First-principles data

BaHfN2 (P4/nmm) by HSE06 → calculated minimum direct band gap 2.360 eV; vs measured: smallest direct gap 2.18 eV (298 K, diffuse reflectance)
barium iron tantalum oxide Ba2FeTaO6 (Fm-3m) by PBEsol+DMFT (remark: not the ground state) → largest long-lived d-shell local moment in the paramagnetic state 4.717 μ_B, largest instantaneous d-shell moment m_inst 4.743 μ_B
Sn2Ge5C (Cmm2), +1.6% biaxial strain in the (100) plane by HSE06 → calculated band gap 0.00 eV
CsCl-type RuSi (Pm-3m) by r2SCAN → λe-ph 0.147, electronic MFP λe (T = 300 K) 45.19 nm
Zr3Ni (P4/mmm) by rev-vdW-DF2 → formation energy -0.23 eV per atom
Hf4AuC2S (P-6m2) by BEEF-vdW → cell volume per atom 15.8 Å^3/atom
W3VC2Si2 (P3m1), on the lattice of W3TiC2Si2 by HSE06 → DOS near EF (about ±0.2 eV) 0.415 states/eV per atom
calcium gold oxide Ca5Au2O8 (I4/mmm) by r2SCAN → calculated density 6.098 g/cm3, avg. NN distance rNN 2.137 Å, unit cell dimension a 8.010 Å, lattice constant c 6.132 Å, average Ca-site bond length (8 nearest neighbors) 2.531 Å
SrBiBO4 (C2/m), on the lattice of BaBiBO4 by HSE06 → calculated minimum direct band gap 4.474 eV
barium silver tin sulfide BaAg2SnS4 (I222) by MACE-MPA-0 (machine-learned potential) → cell volume per atom 26.0 Å^3/atom; vs measured: volume 24.78 Å³/atom (diffraction)
Ga5AlSb5As (P3m1) by r²SCAN+rVV10 → formation energy -0.23 eV per atom
Sr2TiGeO6 (Fm-3m) by LDA → bulk modulus 206 GPa
scandium hafnium nitride Sc2HfN3 (P-3m1) by HSE06 → DOS near EF (about ±0.2 eV) 0.147 states/eV per atom
Al3P2Sb (I-4m2) by LDA (remark: without LO-TO splitting) → maximum zone-center phonon frequency (no LO-TO splitting) 420 cm-1
intermetallic Mo2RuNi (Pmmm) by TM → formation energy 0.04 eV per atom
molybdenum tungsten silicide MoWSi4 (Cmmm) by r2SCAN → formation energy -0.39 eV per atom